DFT results

compound  symmetry  system  functional  result  experimental value
In$_{15}$SbTe$_{8}$Se$_{16}$  #8  -  HSEsol  calculated band gap 1.83 eV  -
HoAgTe$_{2}$  #113  -  DFT-r2SCAN  bulk modulus 47 GPa  -
Mn$_{2}$P$_{5}$O$_{16}$  #13  -  DFT-r2SCAN  formation energy -2.24 eV per atom  -
diopside (calcium magnesium disilicate)  #15  neutral O vacancy, at the O-rich extreme  r2SCAN+U  formation energy 6.16 eV  -
Ag$_{2}$FeSnSe$_{4}$  #31  -  DFT-r2SCAN  magnetic moment 0.00 μB per atom  -
Sc$_{2}$Ta$_{3}$Ge$_{4}$ (101) surface  #62  -  DFT-r2SCAN  work function 3.95 eV  -
LuYRh$_{8}$B$_{8}$  #115  -  DFT-r2SCAN  volume 11.5 Å³ per atom  -
MgCu$_{5}$  #155  interstitial F  DFT-r2SCAN  binding energy of one added F atom 1.38 eV; volume that one added F atom takes up 17.7 Å³; change of the cell's net moment with one F atom added 0.00 μB  -
Mg$_{2}$CdS$_{3}$  #43  -  an optimally tuned hybrid with spin-orbit coupling  calculated band gap 4.46 eV  -
MgGa$_{2}$GeN$_{4}$  #121  -  DFT-r2SCAN  density 5.25 g/cm³; energy above competing phases 23 meV/atom; cohesive energy 4.45 eV/atom  -
RbHf$_{2}$(AsO$_{4}$)$_{3}$  #167  -  DFT-r2SCAN  formation energy -2.31 eV per atom  -
SrTi$_{7}$Ta$_{8}$C$_{16}$ (01-3) surface  #2  -  DFT-r2SCAN  surface energy 1.33 J/m²  -
rock-salt baria  #225  -  HSEsol  calculated band gap 3.08 eV  band gap = 3.95 eV
ordered Mg$_{0.5}$Zn$_{0.5}$Se  #31  shells: Se 4p  PBEsol-1/2 on Se 4p  excess of the least direct gap over the band gap in PBEsol-1/2 on Se 4p 0.00 eV  -
MoCu$_{3}$Si$_{8}$P$_{12}$  #1  -  DFT-r2SCAN  formation energy -0.18 eV per atom  -
Y$_{3}$Rh$_{3}$Ga$_{8}$  #71  -  DFT-r2SCAN  volume 17.8 Å³ per atom  -
A15 Mo$_{3}$Os  -  -  DFT-r2SCAN  density 12.94 g/cm³; energy above competing phases 26 meV/atom; cohesive energy 6.24 eV/atom; states at Fermi level 0.91 per eV per atom  density = 13.1 g/cm³ (approximate)
ordered ZnTe$_{0.5}$Se$_{0.5}$  #160  interstitial N  r2SCAN+rVV10  binding energy of one added N atom -3.12 eV; volume that one added N atom takes up 11.4 Å³; change of the cell's net moment with one N atom added 1 μB  -
TaWN  #129  neutral N vacancy  r2SCAN with the RPA's correction  energy of a vacancy of N with the RPA's correction 3.13 eV  -
TbMgGa$_{3}$  #63  -  DFT-r2SCAN  volume 20.5 Å³ per atom  -
chalcopyrite AgGaSe2  I-42d  -  DD-r2SCANH with spin-orbit coupling  calculated band gap 1.66 eV  band gap = 1.83 eV (direct)
ordered ScTe$_{0.5}$Se$_{0.5}$  #166  -  DFT-r2SCAN  bulk modulus 76 GPa  -
Sc$_{6}$TeSe$_{5}$  #187  -  DFT-r2SCAN  density 5.18 g/cm³; energy above competing phases 27 meV/atom; cohesive energy 4.99 eV/atom; states at Fermi level 0.54 per eV per atom  -
SrTi$_{2}$O$_{5}$ (001) surface  #59  -  DFT-r2SCAN  ionization energy 5.44 eV  -